Simulation summary

titanite-type CaGe₂O₅ (#15), Bi atom occupying a Ca lattice site, 1/4 substitution by DFT-HSE06 -> computed widest gap near the Fermi level 4.535 eV, computed gap between filled and empty levels 0.000 eV
rhombohedral calcium chromium hafnium oxide CaCr₂HfO₆ (#146) by DFT-PBEsol -> computed widest gap near the Fermi level 1.409 eV, computed gap between filled and empty levels 1.409 eV
monoclinic indium gallium aluminum nitride InGaAlN₃ (#9), Si atom occupying a N lattice site (next to 1 Al, 2 Ga and 1 In), doped with 16.7% silicon by DFT-HSE06 (remark: doubtful: the run may have ended in a false, metastable or unconverged electronic or spin state) -> computed widest gap near the Fermi level 0.500 eV, computed gap between filled and empty levels 0.000 eV, net spin moment of the cell 0.111 μB, largest spin moment on one atom 0.024 μB
trigonal Ga₄PAs₃ (#156) by DFT-HSE06 -> computed widest gap near the Fermi level 1.357 eV, computed gap between filled and empty levels 1.357 eV; vs experiment: Ga4PAs3 (alloy, F-43m): band gap 1.72 eV (film, photoluminescence)
Na2CdSnBr6 (R3), In substituting for Sn, 1 in 4 by DFT-PBEsol -> computed widest gap near the Fermi level 0.919 eV, computed gap between filled and empty levels 0.112 eV
spinel GeCu₂O₄ (#141), In atom occupying a Cu lattice site, 1/8 substitution by DFT-r2SCAN (remark: doubtful: the moment doesn't fit the electron count, so bands are partly filled on this k-mesh) -> computed widest gap near the Fermi level 0.796 eV, computed gap between filled and empty levels 0.000 eV
trigonal Bi₄Sb₂Se₃Te₆ (#156), neutral missing Bi atom (site 2 of 4), 45-atom supercell by DFT (LDA) (remark: doubtful: the moment doesn't fit the electron count, so bands are partly filled on this k-mesh) -> computed widest gap near the Fermi level 0.234 eV, computed gap between filled and empty levels 0.000 eV
tetragonal BeHgGeSe₄ (#82), Ga atom occupying a Ge lattice site, 1/5 substitution by DFT-HSE06 -> computed widest gap near the Fermi level 1.694 eV, computed gap between filled and empty levels 0.000 eV
Na2LiScCl6 (R3), neutral Cl vacancy (site 1 of 2), 40-atom cell by DFT-HSE06 -> computed widest gap near the Fermi level 4.417 eV, net spin moment of the cell 1 μB, largest spin moment on one atom 0.503 μB, computed gap between filled and empty levels 1.069 eV
cubic cesium rubidium gallium fluoride Cs₂RbGaF₆ (#225) by TPSSh -> computed widest gap near the Fermi level 7.863 eV, computed gap between filled and empty levels 7.863 eV
tetragonal BeAl₂SiN₄ (#121), Ga atom occupying an Al lattice site, 1/16 substitution by LAK -> computed widest gap near the Fermi level 4.500 eV, computed gap between filled and empty levels 4.500 eV
In3Al2P3Sb2 (Cm), N substituting for P (site 3 of 3), 1 in 9 by DSH -> computed widest gap near the Fermi level 0.726 eV, computed gap between filled and empty levels 0.726 eV
GeTe, As substituting for Te (2-fold site) in a sheet, 1 in 16 by DFT-HSE06 -> computed widest gap near the Fermi level 1.246 eV, computed gap between filled and empty levels 0.000 eV
cubic SrTiO₃ (#221), Mn atom occupying a Ti lattice site, 1/8 substitution by DFT-HSE06 -> computed widest gap near the Fermi level 2.701 eV, computed gap between filled and empty levels 2.701 eV, net spin moment of the cell 3 μB, largest spin moment on one atom 2.883 μB; vs experiment: undoped SrTiO3 (cubic perovskite, Pm-3m): band gap 3.3 eV (indirect, approximate)
InAl3As3Sb (R3m) by optB88-vdW -> computed widest gap near the Fermi level 0.530 eV, computed gap between filled and empty levels 0.530 eV
rhombohedral indium gallium arsenide InGa₆As₇ (#160) by r2SCAN+D3(BJ) -> computed widest gap near the Fermi level 0.584 eV, computed gap between filled and empty levels 0.584 eV